DFT results

DFT-LDA gives SrMg2Co4Si4 (I-42m) (at 5 GPa) a calculated bandgap of 0.00 eV. HSE06 hybrid DFT gives ordered Cd₀.₅Hg₀.₅Te₀.₇₅S₀.₂₅ (P1) (uniaxially strained by -1% along [001]) a maximum distance from Te to its first-shell neighbors of 2.852 Å and a mean transverse normal strain of 0.382 %. HSE06 hybrid DFT predicts that wurtzite indium phosphide (P6₃mc) (+2.25% shear deformation between [0001] and [11̄00]) has a calculated smallest valence-to-conduction band gap at the same k-point of 1.440 eV, a hole effective mass m_h* harmonically averaged over directions of 0.219 m_e, a strain energy per atom of 1.206 meV atom⁻¹ and a shearing stress of 0.668 GPa. As measured, InP (P63mc) has a band gap of 1.42 eV (nanostructure, 300 K, photoluminescence) and a hole mass of 0.81 m_e (nanostructure, along c, magneto-photoluminescence up to 29 T). HSE06 hybrid DFT gives TiAlO₃ (Pnma) ((001)-plane biaxial strain: +4.5%) a magnetization M of 0.20 Bohr magnetons per atom. r2SCAN meta-GGA predicts that Hf₃IrPdIn₃ (P6̄) (+2% equibiaxial strain in (112̄0), other strain components zero) has an average nearest-neighbor distance ⟨d_NN⟩ of 2.818 Å, a distance from iridium to the closest atom in its first coordination shell of 2.730 Å and a maximum distance from Ir to its first-shell neighbors of 3.380 Å. r2SCAN+rVV10 gives ordered In₀.₂Ga₀.₂Al₀.₆Sb (Cm) ((001)-plane biaxial strain: -0.8%) a calculated smallest valence-to-conduction band gap at the same k-point of 1.078 eV. MACE-MPA-0 (machine-learned potential) predicts that BaYMn₄P₄ (P4/mmm) (external pressure of 3 GPa) has a shear modulus (VRH average) of 56.89 GPa, a Hill Young's modulus E_H of 145.8 GPa, an elastic stiffness c11 of 194.1 GPa, an elastic stiffness c12 of 84.31 GPa, an elastic stiffness c13 of 84.46 GPa and an elastic stiffness c33 of 127.2 GPa. BEEF-vdW gives InAlPSb (P3m1) a lowest zone-centre optic mode frequency (negative when imaginary) of 47.67 cm-1. DFT (PBEsol) gives Ca2SnPbAsP (P4mm) (+2% biaxial strain in the (001) plane) an atomic volume of 27.4 Å^3/atom. WC gives Rb₂KAu₃Bi₂ (R3̄m) a hole effective mass m_h* harmonically averaged over directions of 0.401 m_e. r2SCAN+D3(BJ) predicts that Nb₅Te₂ (I4/mmm) has an a-axis length of 3.440 Å, a c-axis lattice parameter of 24.60 Å, a theoretical density of 8.210 g/cm3 and an average nearest-neighbor distance ⟨d_NN⟩ of 2.865 Å. r2SCAN meta-GGA predicts that Ta₃WAs₄ (Cm) has a heat of formation of -0.44 eV atom⁻¹. mBJ gives Sn4Si3Ge (P3m1) a calculated bandgap of 0.58 eV. PET-MAD-S 1.6 (machine-learned potential) predicts that ordered Hf₀.₂₅Zr₀.₇₅Si₂ (P1̄) has an atomic volume of 16.6 Å^3/atom. PET-OMat-S (machine-learned potential) predicts that BeCdHgSe3 (P3m1) (+1% biaxial strain in the (0001) plane) has a strain energy per atom of 1.228 meV atom⁻¹ and a mean in-plane stress σ_∥ (positive = tensile) of 0.747 GPa. PET-OMat-S (machine-learned potential) predicts that CoAgAl₆ (R3̄) has a heat of formation of 0.09 eV atom⁻¹. PET-OMat-S (machine-learned potential) predicts that gallium selenide (GaSe) (Fm3̄m) has a heat of formation of -0.37 eV atom⁻¹. When GaSe (phase not stated) is measured, the formation enthalpy is -38 kcal/mol (298 K). DFT (PBEsol) predicts that Ba2CuO3 (Immm) (+3.6% biaxial strain in the (001) plane, other dimensions held) has a 589 nm reflectivity of 14.50 %, a real refractive index (589 nm) of 2.142, a k at 589 nm of 0.387, a real refractive index (193 nm) of 2.185 and a k at 193 nm of 0.810. PET-MAD-S 1.6 (machine-learned potential) gives SrMg₂Au₂Al₂ (R3̄m) a bulk modulus B of 60 GPa. MACE-MPA-0 (machine-learned potential) gives ZnAlPSe (R3m) a shear modulus (VRH average) of 32.57 GPa, a Hill Young's modulus E_H of 85.31 GPa, an elastic stiffness c11 of 125.3 GPa, an elastic stiffness c12 of 55.46 GPa, an elastic stiffness c13 of 41.97 GPa and an elastic stiffness c33 of 142.2 GPa. r2SCAN meta-GGA predicts that Sc4CoRu3C8 (I-42m) (at 3 GPa) has an atomic volume of 11.1 Å^3/atom. PBEsol+DMFT gives Co₅Ir (P4/mmm) (-1.5% equibiaxial strain in (001), other strain components zero) a largest local d moment surviving at long times in the paramagnet of 0.725 μB, an instantaneous d-shell moment (maximum over sites) of 1.599 μB and a quasiparticle mass renormalisation of 1.968. DFT (PBEsol) predicts that TiZr₆Bi (P3) has a DOS near E_F (about ±0.4 eV) of 1.392 states/eV per atom and a configurational energy (Pm3̄ ordering taken as zero) of -16.07 meV atom⁻¹. r2SCAN meta-GGA gives Cs₃OsS₄ (I4/mmm) an atomic volume of 33.6 Å^3/atom. optB88-vdW predicts that Cd3SnSeTe3 (R3m) has a calculated bandgap of 0.00 eV. DFT-LDA gives CuAu-I-type MnNi a magnetization M of 0.00 Bohr magnetons per atom. r2SCAN+rVV10 gives HfS2 (R-3m) a shear modulus (VRH average) of 23.56 GPa, a Hill Young's modulus E_H of 58.85 GPa, an elastic stiffness c11 of 152.9 GPa, an elastic stiffness c12 of 30.54 GPa and an elastic stiffness c13 of 9.24 GPa. DFT (PBEsol) gives Ti₄CrN₅ (R3̄m) a DOS near E_F (about ±0.2 eV) of 0.408 states/eV per atom, a spin polarisation of the electronic states near the Fermi level of -3.13 % and a largest on-site spin moment of 1.857 μB. mBEEF gives Nb₅Ga₂C₃ (R3̄m) (remark: doubtful: it includes the strain energy of another functional's geometry) a heat of formation of -0.61 eV atom⁻¹. RS-DDH gives CsAgCdSe₂ (I4̄m2) a calculated smallest valence-to-conduction band gap at the same k-point of 1.820 eV and a median of the optical transition energies of 6.259 eV. MS2 gives Ba₂Mg₄GaSn₃ (P4̄m2) a DOS near E_F (about ±0.2 eV) of 0.372 states/eV per atom. r2SCAN+rVV10 predicts that ordered Ta₀.₂₅Nb₀.₇₅P (P2₁/m) (external pressure of 3 GPa) has an atomic volume of 16.2 Å^3/atom.